Simulation summary

* chalcopyrite ZnSnAs2 [I-42d]: HSE theoretical least direct gap 0.71 eV [measured: band gap 0.67 eV]
* RbAuCl4 (rubidium tetrachloroaurate(III)) [C2/c], based on the r²SCAN-rVV10 crystal structure: G₀W₀@PBE theoretical least direct gap 4.10 eV
* stibiocolumbite (NbSbO4): HSEsol theoretical least direct gap 3.77 eV [measured: band gap 3.1 eV (powder)]
* Ba4B11O20F [Cmc21]: B3LYP theoretical least direct gap 6.83 eV
* Rb2AgVS4 [Fddd], on the r2SCAN+rVV10 structure: HSE06 with spin-orbit coupling theoretical least direct gap 2.48 eV
* 1T-zirconium(IV) sulfide, based on the r²SCAN-rVV10 crystal structure: PBEsol-1/2 theoretical least direct gap 2.67 eV
* Cs3Bi2I6Cl3 [P-3m1], based on the r²SCAN-rVV10 crystal structure: LC-ωPBE theoretical least direct gap 6.91 eV [measured: optical gap 2.07 eV]
* Sr2SnS3F2 [Pnma]: r2SCAN+rVV10, corrected for spin-orbit coupling theoretical least direct gap 2.47 eV
* zincblende cuprous chloride [F-43m]: r2SCAN-L theoretical least direct gap 0.72 eV [measured: band gap 3.42 eV (single crystal, direct)]
* monoclinic sodium nickelate: vdW-DF2 theoretical least direct gap 0.46 eV
* gamma-cuprous iodide: HSE06+D3 theoretical least direct gap 2.74 eV [measured: band gap 2.95 eV]
* antifluorite K2Se [Fm-3m], on the r2SCAN+rVV10 structure: DD-RSH-CAM with spin-orbit coupling theoretical least direct gap 4.49 eV
* CeWO4Cl [Pc], on the r2SCAN+U structure: TASK theoretical least direct gap 0.28 eV
* α-tellurium(IV) oxide: AM05 theoretical least direct gap 2.95 eV [measured: smallest direct gap 3.79 eV (alpha-TeO2 (paratellurite), powder, diffuse reflectance spectroscopy)]
* CsMnBr3 [P63/mmc]: HSE06+D3 theoretical least direct gap 4.75 eV
* Ga4SnS7 [Pc]: HSE theoretical least direct gap 3.38 eV [measured: band gap 3.1 eV]